First-principles data

PBEsol gives tetragonal Te$_3$SeO$_{12}$ (space group P4/m, #83) a V/N of 12.4 Å^3/atom.
PET-OMAD-S (machine-learned potential) gives CaF2 (space group Fm-3m) (+1.5% uniaxial strain along [110]) a V/N of 13.3 Å^3/atom. In the lab, unstrained CaF2 (Fm-3m) shows a volume of 13.59 Å³/atom (diffraction).
PBEsol gives trigonal CdZnO$_2$ (space group P3m1, #156) a V/N of 13.9 Å^3/atom.
EAM (force field) predicts that orthorhombic Pt$_2$NiAg$_2$Cu$_7$ (space group Pmmm, #47) has a V/N of 12.9 Å^3/atom.